BaAuSi3 (I4mm, No. 107) / PBEsol / (ρλ)_c: 59.27 10⁻¹⁶ Ω m²
CdInSbTe (R3m, No. 160) / SCAN0 / atomic volume: 34.2 A^3/atom
KMgSb (P4/nmm) / PET-OMAD-S (machine-learned potential) / atomic volume: 31.1 A^3/atom; vs measured: volume 31.65 Å³/atom (diffraction)
rock-salt PbSe (Fm-3m, No. 225), uniaxially strained by -3.6% along [111] / HSE06 (remark: without LO-TO splitting) / highest Γ-point phonon frequency: 52 1/cm; vs measured: unstrained PbSe (NaCl type, Fm-3m): zone-centre TO phonon 44 cm⁻¹ (77 K)
SrSe3 (P-421m) / PBEsol / K_0: 41 GPa
Hg2SiTe4 (I-42m, No. 121) / PET-MAD-S 1.6 (machine-learned potential) / arithmetic mean of the Voigt and Reuss shear moduli: 11.62 GPa / VRH Young's modulus: 30.16 GPa / elastic constant C11: 35.32 GPa / elastic constant C12: 14.68 GPa / elastic constant C13: 22.75 GPa / elastic constant C33: 34.36 GPa
Mo4WRu (P4/mmm, No. 123) / PBEsol / K_0: 290 GPa
ordered Hf1.5Ti0.5Sn (Fmm2, No. 42) / OFR2 / computed band gap: 0.00 eV
CaMg2NP (P4/mmm, No. 123) / LDA / hole effective mass (harmonic mean over directions): 0.132 m_0 / median optical excitation energy: 3.078 eV
SnSi5C6 (P3m1, No. 156) / GFN1-xTB (tight binding) / atomic volume: 11.6 A^3/atom
TiV2 (I4/mmm) / r²SCAN (remark: doubtful) / ab-plane electron-phonon resistivity at 300 K: 48.00 μΩ-cm / c-axis resistivity due to electron-phonon scattering at 300 K: 76.78 μΩ-cm / electron-phonon interaction constant lambda: 1.297 / electron MFP at 300 K: 1.376 nm
ZrMnZn4 (F-43m, No. 216) / MACE-MPA-0 (machine-learned potential) / E_f: -0.10 eV atom⁻¹
Ca2Ir2GaSi (P4mm) / PBEsol / resistivity ρ at 300 K: 31.4 μΩ-cm
ordered KNa0.5Li0.5ZnSe2 (C222, No. 21) / r²SCAN / E_f: -1.15 eV atom⁻¹
PdS2Cl2 (C2/m) / HSE06+D3(BJ) / computed band gap: 0.16 eV
trigonal BaSi2 (P-3m1, No. 164), uniaxially strained by -2.4% along [0001] / PET-OMat-S (machine-learned potential) (remark: without LO-TO splitting) / highest Γ-point phonon frequency: 382 1/cm; vs measured: BaSi2 (orthorhombic, Pnma): highest zone-centre phonon 486 cm⁻¹ (film, Raman microscopy)